First-principles data

Task: estimate the DFT (r2SCAN) result for MgPd5Al4 (space group No. 123) (under biaxial strain of -2% in the (100) plane).
Answer: density of states within about 0.2 eV of the Fermi energy 0.325 states/eV per atom and ⟨σ_∥⟩ (tension positive) -2.966 GPa

Task: estimate the AM05 result for NbV4Ir (space group No. 216) (in the unit cell of NbV4Co).
Answer: density of states within about 0.2 eV of the Fermi energy 1.296 states/eV per atom

Q: What does DFT (PBEsol) give for Y2Cu2In (space group P4/mbm) (+2.4% uniaxial strain along [110])?
A: The density of states within about 0.2 eV of the Fermi energy is 0.757 states/eV per atom and the σ (uniaxial, tension positive) is 1.901 GPa.

Q: What does DFT-LDA give for Sc2Ti2CrAl3 (space group No. 119)?
A: The density of states within about 0.2 eV of the Fermi energy is 0.611 states/eV per atom.

Task: estimate the PBEsol+U result for AgCuCl6 (space group No. 148) (at p = 4.5 GPa).
Answer: density of states within about 0.2 eV of the Fermi energy 0.974 states/eV per atom

Task: estimate the DFT (PBEsol) result for CaGd2Zn6 (space group No. 191).
Answer: density of states within about 0.2 eV of the Fermi energy 0.756 states/eV per atom, spin polarisation in the vicinity of the Fermi level 0.41 % and maximum spin magnetic moment on a single atom 6.854 Bohr magnetons

Task: estimate the DFT-LDA result for RhPdAs (space group P4/nmm) (+1.6% uniaxial strain along [100], other dimensions held).
Answer: density of states within about 0.2 eV of the Fermi energy 0.145 states/eV per atom, E(ε) − E(0) 2.909 meV/atom and σ (uniaxial, tension positive) 3.904 GPa

Q: What does SOGGA give for Nb3Ni4 (space group No. 139) ((110) in-plane biaxial strain of +1.5%, no out-of-plane cell relaxation)?
A: The density of states within about 0.2 eV of the Fermi energy is 0.695 states/eV per atom.

Q: What does DFT (PBEsol) give for Gd4BiSbO4 (space group No. 123)?
A: The density of states within about 0.2 eV of the Fermi energy is 0.145 states/eV per atom, the spin polarisation in the vicinity of the Fermi level is -8.56 %, the Voigt–Reuss–Hill shear modulus is 36.21 GPa, the Hill Young's modulus E_H is 93.15 GPa, the elastic tensor component C11 is 135.8 GPa and the elastic tensor component C12 is 65.90 GPa.

Q: What does mTASK give for PdAlF6 (space group No. 12) (in the unit cell of PdInF6) (remark: doubtful: the average over energy may be far from the value at the Fermi level itself, and can even change the other way)?
A: The density of states within about 0.2 eV of the Fermi energy is 0.680 states/eV per atom.

Q: What does PBEsol+SOC give for FePt3 (space group I4/mmm)?
A: The density of states within about 0.2 eV of the Fermi energy is 1.035 states/eV per atom, the maximum spin magnetic moment on a single atom is 3.049 Bohr magnetons and the maximum absolute local orbital moment is 0.094 Bohr magnetons.
Experimentally, FePt3 (Cu3Au type, Pm-3m) has an ordered moment of 3.3 μB (for Fe, atomically ordered, neutron diffraction).

Q: What does optB88-vdW give for Ti2Ni4ZnAl (space group No. 164) (in the unit cell of Hf2Ni4ZnAl)?
A: The density of states within about 0.2 eV of the Fermi energy is 0.862 states/eV per atom.

Q: What does DFT (r2SCAN) give for V5Pd (space group C2/m) (-0.75% biaxial strain in the (001) plane)?
A: The density of states within about 0.2 eV of the Fermi energy is 0.832 states/eV per atom, the E(ε) − E(0) is 1.426 meV/atom and the ⟨σ_∥⟩ (tension positive) is -2.425 GPa.

Task: estimate the rVV10 result for Ti2PtSe6 (space group C2/m) (at 6 GPa).
Answer: density of states within about 0.2 eV of the Fermi energy 0.259 states/eV per atom

Task: estimate the MS-B86bl result for beta-Nb2C (space group P-31m) (-1% uniaxial strain along [11-20]).
Answer: density of states within about 0.2 eV of the Fermi energy 0.418 states/eV per atom

Task: estimate the MS-B86bl result for TiReAs2 (space group Pmc21).
Answer: density of states within about 0.2 eV of the Fermi energy 0.534 states/eV per atom

Task: estimate the r2SCAN+SOC result for Mg2AlSi2 (space group No. 71).
Answer: density of states within about 0.2 eV of the Fermi energy 0.311 states/eV per atom

Task: estimate the DFT (PBEsol) result for NiGe (nickel germanide) (space group No. 123) (in the unit cell of NiSi).
Answer: density of states within about 0.2 eV of the Fermi energy 0.437 states/eV per atom, ⟨v_F⟩ 6.151 10⁵ m/s and maximum spin magnetic moment on a single atom 0.000 Bohr magnetons

Q: What does DFT (PBEsol) give for CsNa2Bi (space group No. 59)?
A: The density of states within about 0.2 eV of the Fermi energy is 0.141 states/eV per atom, the Voigt–Reuss–Hill shear modulus is 6.22 GPa, the Hill Young's modulus E_H is 15.80 GPa, the ν_H is 0.271, the polycrystalline P-wave velocity is 2.209 km/s and the S-wave velocity of the polycrystalline material is 1.239 km/s.

Task: estimate the hybrid DFT (HSE06) result for YMnC (space group P42/mmc) (remark: not the ground state).
Answer: density of states within about 0.2 eV of the Fermi energy 0.401 states/eV per atom, spin polarisation in the vicinity of the Fermi level 5.06 % and maximum spin magnetic moment on a single atom 3.464 Bohr magnetons

Task: estimate the DFT (r2SCAN) result for Sr4In3Al (space group No. 25) (+1.2% shear deformation between [100] and [001]).
Answer: density of states within about 0.2 eV of the Fermi energy 0.525 states/eV per atom, E(ε) − E(0) 0.175 meV/atom and shear stress 0.151 GPa

Q: What does hybrid DFT (HSE06) give for Sr2PdPtAu2Al4 (space group No. 38)?
A: The density of states within about 0.2 eV of the Fermi energy is 0.436 states/eV per atom.

Q: What does DFT-LDA give for awaruite (Ni3Fe)?
A: The density of states within about 0.2 eV of the Fermi energy is 0.777 states/eV per atom, the ⟨v_F⟩ is 3.073 10⁵ m/s, the spin polarisation in the vicinity of the Fermi level is -59.69 % and the maximum spin magnetic moment on a single atom is 2.757 Bohr magnetons.
When it is measured, the ordered moment is 2.97 μB (for Fe, neutron diffraction).

Q: What does PBEsol+SOC give for CoPd2 (space group No. 71) (under biaxial strain of +2.25% in the (001) plane)?
A: The density of states within about 0.2 eV of the Fermi energy is 0.999 states/eV per atom, the maximum spin magnetic moment on a single atom is 2.034 Bohr magnetons and the maximum absolute local orbital moment is 0.108 Bohr magnetons.